DFT results

Q: What does r²SCAN give for RuAl₃ (space group Pm3̄n) (remark: without LO-TO splitting)?
A: The ω_max(Γ) is 587 cm⁻¹.

Q: What does PBEsol give for CaY2AlO (space group P4/mmm)?
A: The volume is 21 Å^3/atom.

Q: What does LDA give for Zr6RhNi (space group Pm-3)?
A: The calculated energy band gap is 0.0 eV.

When unstrained Zr2CS (211 MAX phase, hexagonal, P63/mmc) is measured, the band gap is 0 eV (metallic, no gap).
Task: estimate the r²SCAN result for Zr₂CS MAX phase (-3% biaxial strain in the (10-10) plane).
Answer: calculated energy band gap 0.0 eV

Q: What does PBEsol give for BaLu2As2 (space group I4/mmm)?
A: The volume is 28 Å^3/atom.

Measurements on Zn2Cu (danbaite, cubic) find a density of 7.36 g/cm³ (calculated from cell, X-ray).
Task: estimate the r²SCAN result for Zn₂Cu (space group P4/nmm).
Answer: a-axis lattice constant 2.809 Å, c-axis lattice parameter 9.961 Å, theoretical density 8.208 g/cc, mean nearest-neighbor separation 2.557 Å, shortest Cu–neighbor distance in the first coordination shell 2.481 Å and distance from copper to the furthest atom in its first coordination sphere 2.809 Å

Q: What does HSE06 give for TaRh (space group Pmma)?
A: The lowest zone-centre optic mode frequency (negative when imaginary) is 30.80 cm⁻¹.

Q: What does r²SCAN give for KNaLi2Be4SbP3 (space group Cm) (remark: doubtful)?
A: The ⟨ε∞⟩ is 7.392 and the direction-averaged n(0) is 2.719.

Task: estimate the r2SCAN+D3(BJ)-ATM result for LiGaSTe (space group Cc).
Answer: ⟨ε∞⟩ 5.806 and direction-averaged n(0) 2.410

Q: What does PET-OMat-S (machine-learned potential) give for Ge₄Si₃C (space group Pm) (-3.6% biaxial strain in the (100) plane, other dimensions held)?
A: The energy relative to the unstrained structure is 32.71 meV atom⁻¹ and the average in-plane stress (σxx + σyy)/2 (tensile > 0) is -8.108 GPa.

Q: What does PBEsol give for KAuS₂ (space group Pmmm) (remark: without LO-TO splitting)?
A: The ω_max(Γ) is 338 cm⁻¹.

Q: What does r²SCAN give for Zr₂HfIn₃ (space group P4/mmm)?
A: The density of states within about 0.2 eV of the Fermi energy is 0.553 states/eV per atom, the orientationally averaged unscreened plasma frequency is 5.014 eV, the ħω_p,ab is 5.535 eV, the intraband plasma energy for polarisation parallel to the c axis is 3.762 eV, the product of resistivity and electron mean free path, averaged over directions is 12.48 10⁻¹⁶ Ω m² and the ρλ figure of merit for basal-plane transport is 10.44 10⁻¹⁶ Ω m².

Q: What does HSE06 give for NaBrF2 (space group P63/mmc) (at 8 GPa)?
A: The calculated energy band gap is 2.6 eV.

Q: What does MS1 give for NaLi₂Se₂S₇ (space group Imm2) (remark: doubtful: it includes the strain energy of another functional's geometry)?
A: The ΔH_mix relative to NaLi₂Se₉ (Imm2) and NaLi₂S₉ (Imm2) is 9.858 meV atom⁻¹.

Task: estimate the PBEsol result for ordered MgS₀.₅Te₀.₅ (space group P3m1) (remark: doubtful).
Answer: reciprocal of the direction-averaged inverse hole effective mass 0.460 mₑ

Q: What does r²SCAN give for B19 TiPd (space group Pmma) (+3.38% shear strain between [001] and [100])?
A: The density of states within about 0.2 eV of the Fermi energy is 1.039 states/eV per atom, the mean Fermi velocity ⟨vF⟩ is 3.230 10⁵ m/s, the energy relative to the unstrained structure is 1.693 meV atom⁻¹ and the stress in shear is 1.164 GPa.